1. alpha-LiAlO2 (space group R-3m): DFT-PBE lattice constant a 2.830 Å, lattice constant c 14.36 Å, density 3.298 g/cm³, mean distance to the nearest neighbour 1.981 Å, shortest distance from Al to its first shell of neighbours 1.932 Å, longest distance from Al to its first shell of neighbours 1.932 Å [expt.: a = 2.801, c = 14.214 Å (α, NaHF2 type), density = 3.41 g/cm³ (α)]
2. molybdenum vanadium telluride (Mo₃VTe₈) (space group P6̄m2), (0001) plane strained biaxially by +3%: rev-vdW-DF2 lattice constant a 3.652 Å, lattice constant c 27.30 Å, density 7.161 g/cm³, mean distance to the nearest neighbour 2.745 Å, shortest distance from Mo to its first shell of neighbours 2.754 Å, longest distance from Mo to its first shell of neighbours 2.755 Å
3. Mo₂S₂SeTe (space group P3m1), +2% strain applied along the [0001] axis: PBE+D3(BJ) lattice constant a 3.258 Å, lattice constant c 12.89 Å, density 6.484 g/cm³, mean distance to the nearest neighbour 2.502 Å, shortest distance from Mo to its first shell of neighbours 2.427 Å, longest distance from Mo to its first shell of neighbours 2.700 Å
4. intermetallic Lu₂FeGa₈ (space group P4/mmm): DFT-PBE lattice constant a 4.202 Å, lattice constant c 11.06 Å [expt.: a = 4.195, c = 11 Å (Ho2CoGa8 type)]
5. intermetallic TaNb₃Co₈ (space group R3m), (0001) plane strained biaxially by -1%: DFT-PBE lattice constant a 4.704 Å, lattice constant c 23.44 Å, density 10.33 g/cm³, mean distance to the nearest neighbour 2.485 Å, shortest distance from Ta to its first shell of neighbours 2.748 Å, longest distance from Ta to its first shell of neighbours 2.922 Å
6. MoSi2-type AlAu₂ (space group I4/mmm), at 16 GPa: DFT-PBEsol lattice constant a 3.220 Å, lattice constant c 8.585 Å, density 15.71 g/cm³, mean distance to the nearest neighbour 2.644 Å, shortest distance from Al to its first shell of neighbours 2.644 Å, longest distance from Al to its first shell of neighbours 3.220 Å
7. Mn2PCl (space group P3m1), spins ferromagnetic: DFT-PBEsol lattice constant a 3.153 Å, lattice constant c 7.501 Å, density 4.533 g/cm³, mean distance to the nearest neighbour 2.254 Å
8. MoReTe4, sheet: DFT-PBEsol lattice constant a 3.348 Å, lattice constant b 6.167 Å, mean distance to the nearest neighbour 2.677 Å, height between the outermost atoms 4.023 Å
9. CdSnO2 (space group P4/nmm), at 1.5 GPa: rVV10 lattice constant a 4.070 Å, lattice constant c 7.908 Å, density 6.671 g/cm³, mean distance to the nearest neighbour 2.249 Å, shortest distance from O to its first shell of neighbours 2.230 Å, longest distance from O to its first shell of neighbours 2.306 Å
10. cadmium magnesium chloride (CdMgCl₄), freestanding sheet: DFT-PBE lattice constant a 3.770 Å, lattice constant b 6.572 Å, mean distance to the nearest neighbour 2.559 Å, height between the outermost atoms 2.856 Å, shortest distance from Cl to its first shell of neighbours 2.535 Å, longest distance from Cl to its first shell of neighbours 2.666 Å
11. potassium barium nickel oxide (KBaNiO₃) (space group Cmce): PBE+U lattice constant a 5.783 Å, lattice constant b 11.55 Å, lattice constant c 12.76 Å
12. intermetallic AuGa₂ (space group Fm3̄m): DFT-PBEsol lattice constant a 6.085 Å, density 9.919 g/cm³, mean distance to the nearest neighbour 2.635 Å [expt.: a = 6.063 Å (diffraction)]
13. intermetallic Hf₂Mn₃Ni (space group P6₃/mmc): DFT-PBE lattice constant a 4.790 Å, lattice constant c 8.379 Å
14. strontium titanium lead oxide (Sr₂TiPbO₆) (space group I4/m): DFT-PBEsol lattice constant a 5.659 Å, lattice constant c 8.227 Å, density 6.634 g/cm³, mean distance to the nearest neighbour 2.099 Å
15. Al₂GaInSc₈N₁₂ (space group P1̄), (001) plane strained biaxially by -1.5%: DFT-PBE lattice constant a 6.222 Å, lattice constant b 6.223 Å, lattice constant c 8.272 Å, density 4.944 g/cm³, mean distance to the nearest neighbour 2.169 Å, shortest distance from Ga to its first shell of neighbours 2.162 Å
16. γ-LiBO₂, -0.5% strain applied along the [001] axis: DFT-PBEsol lattice constant a 4.200 Å, lattice constant c 6.499 Å, density 2.883 g/cm³, mean distance to the nearest neighbour 1.602 Å, shortest distance from O to its first shell of neighbours 1.485 Å, longest distance from O to its first shell of neighbours 1.485 Å [expt.: unstrained LiBO2 (I-42d): a = 4.196, c = 6.511 Å (X-ray diffraction); unstrained LiBO2 (P21/c): density = 2.18 g/cm³]